* Hf4CN3 [Pm-3m], -0.5% (001) biaxial strain: PBEsol volume 11.6 Å3/atom
* Pb3GeSn2 [Imm2], +3% (010) biaxial strain: r2SCAN volume 37.8 Å3/atom
* ordered Zr0.5Ti0.5O2 [P2_1], under uniaxial strain of -1.5% in the [010] direction: LDA volume 10.3 Å3/atom
* ordered Sn0.5Ge0.25Si0.25 [Pmm2], +0.5% (001) biaxial strain: LDA volume 27.0 Å3/atom
* ordered CdS0.5Se0.5 [P3m1]: PBE volume 28.0 Å3/atom
* karrooite (MgTi2O5) [Cmcm], -1% (100) biaxial strain: rigid-ion Morse (force field) volume 11.5 Å3/atom; vs lab value: unstrained MgTi2O5 (Cmcm): volume 11.37 Å³/atom (diffraction)
* zincblende InSb [F-43m], +3% (001) biaxial strain: PET-OMat-S (machine-learned potential) volume 37.4 Å3/atom; vs lab value: unstrained InSb (F-43m): volume 34.12 Å³/atom (diffraction)
* ordered Mg0.375Zn0.625O [Pm]: PBEsol volume 11.9 Å3/atom
* CaSrSn2O6 [P4/mmm]: PBEsol volume 13.2 Å3/atom
* MnWSb2 [P-3m1], at 3 GPa: PBEsol volume 18.9 Å3/atom
* MgNi2P [Pnma], under uniaxial strain of +1% in the [001] direction: PBEsol volume 12.5 Å3/atom
* PbSi4C5 [R3m], +1.2% biaxial strain in the (0001) plane: GFN1-xTB (tight binding) volume 12.6 Å3/atom